{"formula": "matlockite PbFCl", "case": "-2.25% biaxial strain in the (001) plane", "xc": "CHGNet 0.3.0 (machine-learned potential)", "remark": "without LO-TO splitting", "highest Γ-point phonon frequency [cm^-1]": 342}
{"formula": "LaAsO4", "sg": "I41/amd", "case": "at 12 GPa", "xc": "PET-OMat-S+D3(BJ) (machine-learned potential)", "remark": "without LO-TO splitting", "highest Γ-point phonon frequency [cm^-1]": 900}
{"formula": "orthorhombic TiSi", "sg": "Cmmm", "case": "+1.5% biaxial strain in the (001) plane", "xc": "LDA", "remark": "without LO-TO splitting", "highest Γ-point phonon frequency [cm^-1]": 369}
{"formula": "trigonal MgB2F8", "sg": "P-3m1", "xc": "PBE+D3(BJ)", "remark": "without LO-TO splitting", "highest Γ-point phonon frequency [cm^-1]": 1210}
{"formula": "rhombohedral Sb", "sg": "R-3m", "case": "-2.25% uniaxial strain along [1-100], other dimensions held", "xc": "r2SCAN", "remark": "without LO-TO splitting", "highest Γ-point phonon frequency [cm^-1]": 157, "expt.": "unstrained Sb (R-3m): highest zone-centre phonon = 155.8 cm⁻¹ (single crystal, 7 K, femtosecond pump-probe reflectivity)"}
{"formula": "Cs2BiPO4", "sg": "C2", "xc": "PET-OMat-S+D3(BJ) (machine-learned potential)", "remark": "without LO-TO splitting", "highest Γ-point phonon frequency [cm^-1]": 771}
{"formula": "rhombohedral InBPSb", "sg": "R3m", "xc": "PET-OMAD-S (machine-learned potential)", "remark": "without LO-TO splitting", "highest Γ-point phonon frequency [cm^-1]": 679}
{"formula": "tetragonal Pb2TiTaO6", "sg": "P4/mmm", "xc": "SevenNet-0 (machine-learned potential)", "remark": "without LO-TO splitting", "highest Γ-point phonon frequency [cm^-1]": 556}
{"formula": "2H-InAs", "xc": "PBE", "remark": "without LO-TO splitting", "highest Γ-point phonon frequency [cm^-1]": 201, "expt.": "InAs (P63mc): highest zone-centre phonon = 217.2 cm⁻¹ (nanostructure, 78 K, Raman scattering)"}
{"formula": "tetragonal ordered Ga0.5Al0.5N", "sg": "P4/mmm", "xc": "PET-MAD-S 1.6+D3(BJ) (machine-learned potential)", "remark": "without LO-TO splitting", "highest Γ-point phonon frequency [cm^-1]": 666}
{"formula": "Rh2O3", "sg": "R-3c", "xc": "r2SCAN", "remark": "without LO-TO splitting", "highest Γ-point phonon frequency [cm^-1]": 627}
{"formula": "GaAlAsSb", "sg": "R3m", "xc": "PBEsol", "remark": "without LO-TO splitting", "highest Γ-point phonon frequency [cm^-1]": 322}
{"formula": "greenockite (CdS)", "xc": "PBEsol", "remark": "without LO-TO splitting", "highest Γ-point phonon frequency [cm^-1]": 298, "expt.": "CdS (F-43m): highest zone-centre phonon = 246 cm⁻¹ (film, 4.1 nm, 100 K, in situ resonant Raman)"}
{"formula": "zinc-blende GaAs", "sg": "F-43m", "case": "+1% uniaxial strain along [110]", "xc": "RPBE", "remark": "without LO-TO splitting", "highest Γ-point phonon frequency [cm^-1]": 248, "expt.": "unstrained GaAs (F-43m): highest zone-centre phonon = 267.5 cm⁻¹ (zone-centre TO phonon)"}
{"formula": "tetragonal BaAl2HfO6", "sg": "P4/mmm", "case": "at 5 GPa", "xc": "PBEsol", "remark": "without LO-TO splitting", "highest Γ-point phonon frequency [cm^-1]": 886}
{"formula": "wurtzite InN", "sg": "P6_3mc", "case": "+2% biaxial strain in the (10-10) plane", "xc": "GFN1-xTB (tight binding)", "remark": "without LO-TO splitting", "highest Γ-point phonon frequency [cm^-1]": 423, "expt.": "InN (F-43m): highest zone-centre phonon = 457 cm⁻¹ (film, Raman scattering)"}
{"formula": "tetragonal TaP", "sg": "I4_1md", "xc": "PBE", "remark": "without LO-TO splitting", "highest Γ-point phonon frequency [cm^-1]": 404, "expt.": "highest zone-centre phonon = 410.9 cm⁻¹ (non-centrosymmetric body-centred tetragonal (NbAs type), single crystal, 300 K, polarized micro-Raman)"}
{"formula": "cubic CaSrTi2O6", "sg": "Fm-3m", "xc": "MACE-MPA-0 (machine-learned potential)", "remark": "without LO-TO splitting", "highest Γ-point phonon frequency [cm^-1]": 840}
{"formula": "monoclinic Mn3WP2As2", "sg": "Pm", "xc": "PET-OMat-S (machine-learned potential)", "remark": "without LO-TO splitting", "highest Γ-point phonon frequency [cm^-1]": 355}
{"formula": "trigonal ordered Sn0.25Ge0.75", "sg": "P-3m1", "case": "+4.5% biaxial strain in the (0001) plane", "xc": "PBE", "remark": "without LO-TO splitting", "highest Γ-point phonon frequency [cm^-1]": 243}
{"formula": "rhombohedral Ba2Au3Bi3O8", "sg": "R32", "xc": "MACE-MPA-0 (machine-learned potential)", "remark": "without LO-TO splitting", "highest Γ-point phonon frequency [cm^-1]": 399}
{"formula": "trigonal ZrTa2B3", "sg": "P-3m1", "xc": "MACE-MPA-0 (machine-learned potential)", "remark": "without LO-TO splitting", "highest Γ-point phonon frequency [cm^-1]": 601}
{"formula": "orthorhombic ordered Ta0.5Nb0.5Mo", "sg": "Pmmm", "xc": "PBE", "remark": "without LO-TO splitting", "highest Γ-point phonon frequency [cm^-1]": 247}
{"formula": "WSSe", "case": "nanosheet, -2% biaxial strain in its plane", "xc": "r2SCAN", "remark": "without LO-TO splitting", "highest Γ-point phonon frequency [cm^-1]": 427}
{"formula": "trigonal PbGe2", "sg": "P-3m1", "xc": "PET-OMAD-S (machine-learned potential)", "remark": "without LO-TO splitting", "highest Γ-point phonon frequency [cm^-1]": 245}
{"formula": "cubic Hg3P2", "sg": "Pn-3m", "xc": "MACE-MPA-0 (machine-learned potential)", "remark": "without LO-TO splitting", "highest Γ-point phonon frequency [cm^-1]": 203}
{"formula": "trigonal InAlAsSb", "sg": "P3m1", "xc": "SevenNet-0 (machine-learned potential)", "remark": "without LO-TO splitting", "highest Γ-point phonon frequency [cm^-1]": 301}
{"formula": "rhombohedral ordered SnS0.5Se0.5", "sg": "R-3m", "case": "-1.5% biaxial strain in the (11-20) plane", "xc": "PBE", "remark": "without LO-TO splitting", "highest Γ-point phonon frequency [cm^-1]": 188}
{"formula": "cubic CdTe", "case": "on the lattice of HgTe", "xc": "PBE", "remark": "without LO-TO splitting", "highest Γ-point phonon frequency [cm^-1]": 126, "expt.": "unstrained CdTe (F-43m): highest zone-centre phonon = 141 cm⁻¹ (Raman scattering)"}
{"formula": "Hg5S3Se2", "sg": "I-4m2", "xc": "Stillinger-Weber (force field)", "remark": "without LO-TO splitting", "highest Γ-point phonon frequency [cm^-1]": 344}
{"formula": "CuAu-ordered GaAs0.5Sb0.5", "sg": "P-4m2", "case": "+3% biaxial strain in the (001) plane", "xc": "r2SCAN", "remark": "without LO-TO splitting", "highest Γ-point phonon frequency [cm^-1]": 232}
{"formula": "monoclinic ScGaAl2N4", "sg": "Pm", "case": "-0.8% biaxial strain in the (001) plane", "xc": "PBE", "remark": "without LO-TO splitting", "highest Γ-point phonon frequency [cm^-1]": 707}